First-principles data

PET-MAD-S 1.6 (machine-learned potential) predicts that AuGeSb (space group No. 198) has a shear modulus (Hill average) of 37.19 GPa, a Young's modulus (Hill average) of 97.90 GPa, an elastic constant C11 of 145.1 GPa, an elastic constant C12 of 60.60 GPa, an elastic constant C44 of 34.16 GPa and a Poisson's ratio (Hill average) of 0.316.

PET-MAD-S 1.6 (machine-learned potential) gives Sc2Cu2Sn (space group No. 127) a shear modulus (Hill average) of 36.16 GPa, a Young's modulus (Hill average) of 94.49 GPa, an elastic constant C11 of 145.6 GPa, an elastic constant C12 of 40.55 GPa, an elastic constant C13 of 73.03 GPa and an elastic constant C33 of 82.85 GPa.

EAM (force field) gives Pd7Pb (space group No. 225) (using the Ag7Pb cell parameters) a shear modulus (Hill average) of 15.98 GPa, a Young's modulus (Hill average) of 44.30 GPa, an elastic constant C11 of 74.73 GPa, an elastic constant C12 of 59.66 GPa, an elastic constant C44 of 26.30 GPa and a Poisson's ratio (Hill average) of 0.386.

MACE-MPA-0 (machine-learned potential) gives RuPd5 (space group No. 12) a shear modulus (Hill average) of 64.85 GPa, a Young's modulus (Hill average) of 171.9 GPa, a Poisson's ratio (Hill average) of 0.325, a longitudinal speed of sound in a polycrystal of 4.641 km/s, a transverse speed of sound in a polycrystal of 2.361 km/s and an elastic Debye temperature of 319.0 K.

MACE-MPA-0 (machine-learned potential) gives Fe3Pd4 (space group R3) a shear modulus (Hill average) of 53.29 GPa, a Young's modulus (Hill average) of 143.9 GPa, an elastic constant C11 of 257.4 GPa, an elastic constant C12 of 113.0 GPa, an elastic constant C13 of 109.4 GPa and an elastic constant C33 of 268.0 GPa.

DFT-PBEsol predicts that Mg2In2O5 (space group No. 194) has a shear modulus (Hill average) of 44.18 GPa, a Young's modulus (Hill average) of 119.7 GPa, an elastic constant C11 of 212.6 GPa, an elastic constant C12 of 145.3 GPa and an elastic constant C13 of 81.03 GPa.

DFT (LDA) gives GeSnTe2 (space group No. 123) a shear modulus (Hill average) of 37.34 GPa, a Young's modulus (Hill average) of 91.47 GPa, an elastic constant C11 of 103.1 GPa, an elastic constant C12 of 60.48 GPa, an elastic constant C13 of 2.56 GPa and an elastic constant C33 of 161.4 GPa.

PET-OMAD-S (machine-learned potential) gives CsRbCd2SbAs (space group No. 1) a shear modulus (Hill average) of 12.25 GPa, a Young's modulus (Hill average) of 30.56 GPa, a highest zone-centre vibration of the computed cell of 154.6 cm⁻¹, an energy relative to the Imm2 order of 0.521 meV/atom, a Poisson's ratio (Hill average) of 0.247 and a longitudinal speed of sound in a polycrystal of 2.569 km/s.

PET-MAD-S 1.6 (machine-learned potential) gives RbKAg2Te2 (space group No. 164) a shear modulus (Hill average) of 16.24 GPa, a Young's modulus (Hill average) of 40.55 GPa, an elastic constant C11 of 71.46 GPa, an elastic constant C12 of 30.65 GPa, an elastic constant C13 of 10.83 GPa and an elastic constant C33 of 28.52 GPa.

DFT-PBEsol gives V4Fe2NiPtSn4 (space group I-4) (on the lattice of Nb4Fe2NiPtSn4) a shear modulus (Hill average) of 30.68 GPa, a Young's modulus (Hill average) of 84.20 GPa, an elastic constant C11 of 185.2 GPa, an elastic constant C12 of 73.37 GPa and an elastic constant C13 of 71.22 GPa.

SevenNet-l3i5 (machine-learned potential) predicts that CrPt2Ni (space group No. 119) has a shear modulus (Hill average) of 51.54 GPa, a Young's modulus (Hill average) of 141.2 GPa and a Poisson's ratio (Hill average) of 0.370.

PET-OMat-S (machine-learned potential) predicts that Ru3PtAl4 (space group R-3m) has a shear modulus (Hill average) of 112.2 GPa, a Young's modulus (Hill average) of 282.6 GPa, an elastic constant C11 of 348.1 GPa, an elastic constant C12 of 122.3 GPa, an elastic constant C13 of 119.6 GPa and an elastic constant C33 of 348.6 GPa.

SevenNet-l3i5 (machine-learned potential) gives FeCo2S4 (space group No. 12) a shear modulus (Hill average) of 36.79 GPa, a Young's modulus (Hill average) of 93.66 GPa, a Poisson's ratio (Hill average) of 0.273, a longitudinal speed of sound in a polycrystal of 4.776 km/s, a transverse speed of sound in a polycrystal of 2.670 km/s and an elastic Debye temperature of 368.2 K.

MACE-MPA-0 (machine-learned potential) gives Y2Fe3RuGe4 (space group No. 21) a shear modulus (Hill average) of 37.66 GPa, a Young's modulus (Hill average) of 99.85 GPa, a Poisson's ratio (Hill average) of 0.326, a longitudinal speed of sound in a polycrystal of 4.439 km/s, a transverse speed of sound in a polycrystal of 2.257 km/s and an elastic Debye temperature of 295.5 K.

PET-MAD-S 1.6 (machine-learned potential) predicts that rock-salt NbC (space group Fm-3m) has a shear modulus (Hill average) of 104.5 GPa, a Young's modulus (Hill average) of 269.5 GPa, an elastic constant C11 of 495.4 GPa, an elastic constant C12 of 71.99 GPa, an elastic constant C44 of 62.39 GPa and a Poisson's ratio (Hill average) of 0.289. Experiment gives it a shear modulus of 198 GPa (room-temperature experiment of Brown et al. 1966), a Young's modulus of 580 GPa, a C11 of 620 GPa (rock salt, single crystal), a C12 of 200 GPa (rock salt, single crystal), a C44 of 150 GPa (rock salt, single crystal) and a Poisson's ratio of 0.227.

DFT-r2SCAN predicts that Sc3In3HfSe8 (space group R-3m) has a shear modulus (Hill average) of 25.44 GPa, a Young's modulus (Hill average) of 62.63 GPa, an elastic constant C11 of 85.46 GPa, an elastic constant C12 of 21.26 GPa and an elastic constant C13 of 18.57 GPa.